Calculated properties

Task: estimate the SevenNet-0 (machine-learned potential) result for Cs2AgPbBr5Cl (space group I4mm).
Answer: ω_max(Γ) of the simulation cell 161.1 cm^-1

Q: What does TM give for Ti-site Sn in GaTiF6 (space group R-3) (on 1 of 4 sublattice sites)?
A: The N(E) within ~0.4 eV of EF is 0.147 states/eV per atom, the near-EF spin polarization is 99.47 %, the total spin magnetic moment of the cell is 2.001 μB and the largest single-site spin moment (m_max) is 0.607 μB.

Q: What does r2SCAN-L give for Ti-site Mo in L12 Pt3Ti (space group Pm-3m) (on 1 of 8 sublattice sites) (remark: doubtful: it includes the strain energy of another functional's geometry)?
A: The energy of substitution is 3.05 eV.

Q: What does DFT-LDA give for a neutral Mg-site vacancy in Sc6Mg2C (space group Fm-3m) (36 atoms per supercell) (remark: doubtful: the average over energy may be far from the value at the Fermi level itself, and can even change the other way)?
A: The N(E) within ~0.4 eV of EF is 1.245 states/eV per atom.

Q: What does SevenNet-0 (machine-learned potential) give for the (11-20) Au3RbSi surface (space group R3m) (film thickness 17.0 Å)?
A: The γ_surf is 0.38 J m⁻².

Task: estimate the r2SCAN meta-GGA result for the (110) ZnRhScMg surface (space group F-43m) (film thickness 11.3 Å).
Answer: vacuum work function 3.89 eV

Task: estimate the PBEsol+DMFT result for Si-site Rh in orthorhombic SiS2 (25% Rh substitution).
Answer: largest persistent d-electron local moment in the paramagnet 0.569 μB and instantaneous d-shell moment (maximum over sites) 1.331 μB

Q: What does PET-OMat-S (machine-learned potential) give for TaY4N5 (space group I4) (remark: without LO-TO splitting)?
A: The highest Γ-point phonon frequency is 502 cm^-1.

When bulk SnPd2U2 (P4/mbm) is measured, the band gap is 0 eV (a metal, no gap).
Task: estimate the GAM result for the (100) SnPd2U2 surface (space group P4/mbm) (film thickness 7.4 Å).
Answer: computed electronic band gap 0.00 eV

Q: What does SCAN+rVV10 give for neutral antisite Sn on the Cd sublattice in SnCdK2 (space group Cmcm) (32 atoms per supercell) (remark: doubtful: the moment doesn't fit the electron count, so bands are partly filled on this k-mesh)?
A: The total spin magnetic moment of the cell is 1.001 μB and the largest single-site spin moment (m_max) is 0.143 μB.

Task: estimate the r2SCAN meta-GGA result for the (100) InMg2SrGe surface (space group I4mm) (film thickness 9.1 Å) (remark: doubtful).
Answer: N(E) within ~0.2 eV of EF 0.354 states/eV per atom

Task: estimate the r2SCAN meta-GGA result for Ni5Pd4Fe4 (space group I4/m).
Answer: net spin moment 1.34 μB per atom

Task: estimate the r2SCAN meta-GGA result for a neutral O interstitial in Ga5AlN6 (space group Pmm2) (48-atom cell, from the pure elements).
Answer: defect formation energy 1.79 eV

Task: estimate the PET-OMAD-S (machine-learned potential) result for Zn2MoTa2 (space group P4/mbm).
Answer: volume per atom 15.3 Å^3/atom

Task: estimate the r2SCAN meta-GGA result for Si (space group P4_32_12).
Answer: median optical transition energy 3.275 eV

Task: estimate the GGA-PBEsol result for ordered NaSe0.75S0.25 (space group P3m1).
Answer: E_form -0.80 eV per atom